Calculated properties

crystal  symmetry  system  functional  remark  incompressibility [GPa]  experimental value
K$_2$S$_3$  Pnma  -  DFT (LDA)  -  25  -
HfZrV$_2$Si$_4$  Pm  -  PET-OMat-S (machine-learned potential)  -  155  -
PbSrHfTiO$_6$  Pmm2  -  SevenNet-l3i5 (machine-learned potential)  doubtful: the cell is unstable against strain in DFT  121  -
Rb2AuCuO2  C2/m  -  DFT (r2SCAN)  -  22  -
ScRuFe2O6  R3  -  PET-OMat-S (machine-learned potential)  -  187  -
HfSe2  Pa-3  -  rev-vdW-DF2  -  92  -
HfSnS3Se  P3m1  -  rVV10  -  37  -
In$_2$AlP$_2$As  P3m1  -  DFT (PBE)  -  62  -
Hf$_2$N$_2$S  P6$_3$/mmc  -  DFT (PBE)  -  171  -
CdS  F$\bar{4}$3m  on the lattice of CdSe  PW91  -  29  unstrained CdS (wurtzite, P63mc): bulk modulus = 62 GPa (298 K)
AlBAs$_2$  P$\bar{4}$m2  -  DFT (r2SCAN)  -  98  -
In$_4$PbSi  R3m  -  MACE-MPA-0 (machine-learned potential)  -  31  -
face-centered cubic Au  -  -  DFT (r2SCAN)  -  156  bulk modulus = 166 GPa (approximate)
Pb$_2$ZrTiO$_6$  R3m  -  DFT (r2SCAN)  -  130  PbZr0.5Ti0.5O3 (alloy): bulk modulus = 76 GPa (ceramic, sample possibly porous)
Ti$_5$CN$_4$  C2/m  -  PET-OMat-S (machine-learned potential)  -  267  -
ZrSSe  P3m1  -  PBE+D3(BJ)  -  38  -
NbN  I4$_1$md  -  DFT (PBEsol)  -  338  NbN (hexagonal epsilon-NbN, P63/mmc): bulk modulus = 360 GPa (powder, synchrotron XRD in diamond-anvil cell)
ScTaO4  Pc  -  SevenNet-0 (machine-learned potential)  -  139  -
ordered Ta$_{0.5}$Nb$_{0.5}$N  P$\bar{6}$m2  -  PET-OMAD-S (machine-learned potential)  -  305  -
Mn$_2$CoAuGe$_2$  P$\bar{6}$m2  -  MACE-MPA-0 (machine-learned potential)  not the ground state  119  -
PtMoS$_4$  P2/m  -  rev-vdW-DF2  -  54  -
Al$_4$Ta$_3$C$_6$  R$\bar{3}$m  -  PET-OMAD-S (machine-learned potential)  -  221  -
Ir$_3$Si  Pm$\bar{3}$m  on the lattice of Ni3Si  DFT (PBE)  -  944  -
CdI2-type VCl$_2$  P$\bar{3}$m1  -  rVV10  not the ground state  30  bulk modulus = 22.5 GPa
GeSSe  P3m1  -  DFT (LDA)  -  40  -
Tl3SbTe3  R3m  -  PET-MAD-S 1.6 (machine-learned potential)  -  16  -
ordered AlSb$_{0.25}$P$_{0.75}$  P$\bar{4}$3m  -  DFT (r2SCAN)  -  79  -
TaRuAgAl  F-43m  -  PET-OMAD-S (machine-learned potential)  -  189  -
NaCuSn  P6$_3$/mmc  -  SevenNet-0 (machine-learned potential)  doubtful: it relaxed to a cell whose proportions differ from the given one's by over 8%  61  -
Cs$_4$GaNbBr$_{12}$  R$\bar{3}$m  -  SevenNet-l3i5 (machine-learned potential)  -  7  -
Ru4GeSi3  R3  -  DFT (r2SCAN)  -  212  -
rock-salt TaC  Fm$\bar{3}$m  -  DFT (PBEsol)  -  346  bulk modulus = 330 GPa (298 K, isothermal)